DFT results

According to LDA, IrCo5Al6 in Cmmm, #65 has a calculated band gap of 0.00 eV.

According to BEEF-vdW, AuSnBi in I4mm, #107 has a density of states within about 0.2 eV of the Fermi level of 0.441 states/eV per atom.

At the r2SCAN level, Rh2Al3 in Fddd, #70 shows an energy of formation of -0.91 eV/atom.

At the PBEsol level, KTiSe2 in C2/c shows a net moment of 0.25 μB/atom.

At the PBEsol level, Ba2Ag4Sn3P in P-4m2 shows an energy of formation of -0.39 eV/atom.

At the PET-OMAD-S (machine-learned potential) level, ZnIn2SnN4 in Pm, #6 shows a lowest optical phonon at the zone centre (negative if imaginary) of 78.44 cm⁻¹.

At the rMGGAC level, NaTaO2 in P63/mmc shows a hole mass (harmonic mean over directions) of 0.684 m_e.

According to BEEF-vdW, Fe2S3N in C2/m, #12 (0% unlike-species pairs, C2/m ordering) (remark: doubtful: it includes the strain energy of another functional's geometry) has an energy relative to the Pm order of -7.665 meV/atom.

At the PBEsol level, BaCa5O6 in C2/m, #12 (+1.5% equibiaxial strain in (001)) (remark: doubtful) shows a mean electron mass of 0.55 m_e.

According to PBEsol, Rb2GeCl4 in C2/m, #12 has a calculated band gap of 2.59 eV.

According to HSE06, HgCd3Se4 in R3m, #160 has a density of 6.079 g/cm³, a mean distance to the nearest neighbour of 2.664 Å, a lattice constant a of 4.354 Å, a lattice constant c of 42.61 Å and a mean distance from the Se site to its 4 nearest neighbours of 2.665 Å.

According to CHGNet 0.3.0 (machine-learned potential), BaHfSb2O8 in P-3m1, #164 has an elastic constant C44 of 4.30 GPa, a Poisson's ratio (Hill average) of 0.435, a longitudinal speed of sound in a polycrystal of 3.357 km/s, a transverse speed of sound in a polycrystal of 1.139 km/s and an elastic Debye temperature of 145.5 K.

At the HSE06 level, MgHg2ZnTe4 in P-4m2, #115 (ε_[001] = -1%, uniaxial) shows a volume of 33.2 Å³/atom.

According to PBEsol, Pb in I4/mmm has a density of states within about 0.4 eV of the Fermi level of 0.497 states/eV per atom, a shear modulus (Hill average) of 12.23 GPa, a Young's modulus (Hill average) of 33.81 GPa, an elastic constant C11 of 67.07 GPa, an elastic constant C12 of 31.82 GPa and an elastic constant C13 of 44.08 GPa. Experimentally, Pb (Fm-3m) has a shear modulus of 5.4 GPa (polycrystal, rolled) and a Young's modulus of 16 GPa.

At the HSE06+D3 level, C6H5FN2S2 in P21/c, #14 shows a calculated smallest direct gap of 3.925 eV and a hole mass (harmonic mean over directions) of 4.240 m_e.

At the M06-2X level, ZrSeTe in I212121, #24 shows a calculated band gap of 3.77 eV.

According to WC, SrPbCu2As2 in P-3m1, #164 (cell parameters taken from SrCaCu2As2) has a density of states within about 0.2 eV of the Fermi level of 0.167 states/eV per atom.

According to r²SCAN-L, PbH3Br in Cmc21, #36 has a hole mass (harmonic mean over directions) of 1.409 m_e.

According to HSE06+D3(BJ), TaPt2S2Se4 in P3m1, #156 (ε_[11-20] = +2%, uniaxial) has a calculated band gap of 0.00 eV.

At the HSE03 level, Ti6Sc2N in P-3m1, #164 shows a lowest optical phonon at the zone centre (negative if imaginary) of 130.1 cm⁻¹.

At the r2SCAN level, Na4Li4HfTiO8 in P-1, #2 (remark: doubtful) shows a hole mass (harmonic mean over directions) of 1.377 m_e.

According to r2SCAN, Nb2Se3 in P21/m, #11 has a lattice constant a of 6.601 Å, a lattice constant b of 3.472 Å, a lattice constant c of 9.278 Å, a density of 6.806 g/cm³, a mean distance to the nearest neighbour of 2.578 Å and a β of the conventional cell of 104.1 °. As measured, Nb2Se3 (P21/m) has a = 6.503, b = 3.434, c = 9.215 Å (diffraction, on the paper's own axes) and a density of 7.012 g/cm³ (Mo2S3 type, X-ray density, X-ray diffraction).

At the r2SCAN level, Ta11Cr in Cmmm, #65 (+1.6% equibiaxial strain in (001)) shows a volume of 17.8 Å³/atom.

At the MS2 level, ZrRh6Al in P4/mmm shows a density of states within about 0.2 eV of the Fermi level of 0.681 states/eV per atom.

According to PBEsol, RuCo3Al4 in P4/mmm, #123 has a volume of 11.8 Å³/atom.

At the r2SCAN level, Mn2Ga3 in P-3m1, #164 (FM state) shows a net moment of 1.11 μB/atom.

At the optPBE-vdW level, Mn4Ir3PtSn4 in P-43m, #215 (all spins aligned parallel) shows a net moment of 1.19 μB/atom.

According to MS0, V3S4Se2 in P3m1 has a density of states within about 0.2 eV of the Fermi level of 0.114 states/eV per atom, a spin polarisation near the Fermi level of 87.76 % and a largest spin moment on one atom of 1.099 μB.

At the BEEF-vdW level, Sr3Zn3SeTeS4 in C2, #5 shows a volume of 25.5 Å³/atom.

According to BEEF-vdW, MnMoCo6Ga4 in I4/mmm, #139 has a net moment of 0.65 μB/atom.

At the HSE06 level, MgLaCu2 in Fm-3m, #225 (remark: doubtful: it includes the strain energy of another functional's geometry) shows an energy of formation of -0.16 eV/atom.

At the vdW-DF-cx level, BaLaMn2S5 in P4/mmm, #123 (+1.5% equibiaxial strain in (001)) shows a density of states within about 0.2 eV of the Fermi level of 0.313 states/eV per atom, a spin polarisation near the Fermi level of 5.10 % and a largest spin moment on one atom of 3.916 μB.